First-principles data

w-BN (P63mc), -1.5% biaxial strain in the (0001) plane
functional: PBEsol
remark: without LO-TO splitting
highest zone-center phonon: 1137 cm⁻¹
experiment: unstrained BN (hexagonal layered (h-BN), P63/mmc): highest zone-centre phonon 1365 cm⁻¹ (powder, Raman spectroscopy)

Mo2TiS3Se3 (P3m1)
functional: GFN1-xTB (tight binding)
remark: doubtful: it relaxed to a cell whose proportions differ from the given one's by over 8%; without LO-TO splitting
highest zone-center phonon: 356 cm⁻¹

1T-HfS2 (P-3m1)
functional: PET-MAD-S 1.6+D3(BJ) (machine-learned potential)
remark: without LO-TO splitting
highest zone-center phonon: 324 cm⁻¹
experiment: highest zone-centre phonon 337.4 cm⁻¹ (1T, single crystal, 300 K, Raman scattering)

ReO3-type tungsten(VI) oxide
functional: PET-OMAD-S (machine-learned potential)
remark: without LO-TO splitting
highest zone-center phonon: 581 cm⁻¹

Be3CaO4 (Amm2)
functional: SevenNet-0 (machine-learned potential)
remark: without LO-TO splitting
highest zone-center phonon: 976 cm⁻¹

WTiS2Te2 (P-6m2)
functional: optB88-vdW
remark: without LO-TO splitting
highest zone-center phonon: 387 cm⁻¹

ordered Cd0.25Hg0.25Zn0.5S (Cm)
functional: PBE
remark: without LO-TO splitting
highest zone-center phonon: 309 cm⁻¹

Zn2SnSeTe2 (Cm)
functional: MACE-MPA-0 (machine-learned potential)
remark: without LO-TO splitting
highest zone-center phonon: 182 cm⁻¹

Al2GaN3 (P63mc)
functional: r²SCAN
remark: without LO-TO splitting
highest zone-center phonon: 866 cm⁻¹

LiHV2O6 (R3), in the unit cell of LiHNb2O6
functional: PBE
remark: without LO-TO splitting
highest zone-center phonon: 1170 cm⁻¹

ordered Sc0.5In0.5N (P4/mmm), -3% strain applied along the [110] axis
functional: PW91
remark: without LO-TO splitting
highest zone-center phonon: 498 cm⁻¹

Sc3BAlN5 (Cm)
functional: PBEsol
remark: without LO-TO splitting
highest zone-center phonon: 1128 cm⁻¹

Ga4Ni3 (C2/m)
functional: PET-OMat-S (machine-learned potential)
remark: without LO-TO splitting
highest zone-center phonon: 272 cm⁻¹

ordered Ge0.25Si0.75 (Fmm2), -1.5% strain applied along the [001] axis
functional: PBEsol
remark: without LO-TO splitting
highest zone-center phonon: 502 cm⁻¹
experiment: Ge0.25Si0.75 (diamond-type random alloy, Fd-3m): highest zone-centre phonon 502 cm⁻¹ (film, 300 K, Raman scattering)

Ni2Zn2SbAs (P4mm), -1% uniaxial strain along [001]
functional: PBEsol
remark: without LO-TO splitting
highest zone-center phonon: 240 cm⁻¹

wurtzite gallium antimonide, -1% equibiaxial strain in (10-10)
functional: PET-OMat-S (machine-learned potential)
remark: without LO-TO splitting
highest zone-center phonon: 214 cm⁻¹
experiment: GaSb (F-43m): highest zone-centre phonon 226 cm⁻¹ (by Raman scattering, on a bulk sample)

NiCoMnGe (F-43m)
functional: PBE
remark: without LO-TO splitting
highest zone-center phonon: 251 cm⁻¹

rock salt strontium telluride (Fm-3m), -1% strain applied along the [111] axis
functional: PBE
remark: without LO-TO splitting
highest zone-center phonon: 112 cm⁻¹

AlAgLi2 (Fm-3m)
functional: vdW-DF2
remark: without LO-TO splitting
highest zone-center phonon: 362 cm⁻¹

Ga (Cmce), -4.5% biaxial strain in the (001) plane, other dimensions held
functional: PET-OMAD-S (machine-learned potential)
remark: without LO-TO splitting
highest zone-center phonon: 272 cm⁻¹
experiment: unstrained Ga (Cmce): highest zone-centre phonon 246 cm⁻¹ (Raman scattering)

HfTa2W2Cr (C2/m)
functional: PET-OMat-S (machine-learned potential)
remark: without LO-TO splitting
highest zone-center phonon: 336 cm⁻¹

ZnO (F-43m)
functional: PBE+D3(BJ)
remark: without LO-TO splitting
highest zone-center phonon: 375 cm⁻¹
experiment: ZnO (P63mc): highest zone-centre phonon 552 cm⁻¹ (the silent B1 mode, at 10 K, by inelastic neutron scattering, on a single crystal)

HfSi5C6 (P3m1)
functional: PET-OMAD-S (machine-learned potential)
remark: without LO-TO splitting
highest zone-center phonon: 903 cm⁻¹

Sn2GeS3 (P-3m1)
functional: PET-OMat-S (machine-learned potential)
remark: without LO-TO splitting
highest zone-center phonon: 226 cm⁻¹

IrSi2 (Fm-3m), +1.2% uniaxial strain along [001]
functional: PET-OMAD-S (machine-learned potential)
remark: without LO-TO splitting
highest zone-center phonon: 309 cm⁻¹

PbCl2, sheet, +4.5% biaxial strain in its plane
functional: PET-OMat-S (machine-learned potential)
remark: without LO-TO splitting
highest zone-center phonon: 151 cm⁻¹

Cu2ZnPbS4 (Pmn21)
functional: PET-OMAD-S (machine-learned potential)
remark: without LO-TO splitting
highest zone-center phonon: 316 cm⁻¹

BiAgBa (P63/mmc), at a pressure of 1.5 GPa
functional: PET-OMat-S (machine-learned potential)
remark: without LO-TO splitting
highest zone-center phonon: 123 cm⁻¹

SnCdPAs (R3m)
functional: PET-OMat-S (machine-learned potential)
remark: without LO-TO splitting
highest zone-center phonon: 311 cm⁻¹

anatase titania (I41/amd)
functional: rev-vdW-DF2
remark: doubtful: the differences between the cells may be largely numerical noise or rounding; without LO-TO splitting
highest zone-center phonon: 625 cm⁻¹
experiment: highest zone-centre phonon 639 cm⁻¹ (anatase, powder, Raman)

AgInI2 (I4/mcm), +2% biaxial strain in the (110) plane, other dimensions held
functional: PBEsol
remark: without LO-TO splitting
highest zone-center phonon: 134 cm⁻¹

KLiTe (P4/nmm), +2% biaxial strain in the (001) plane, other dimensions held
functional: PBEsol
remark: without LO-TO splitting
highest zone-center phonon: 331 cm⁻¹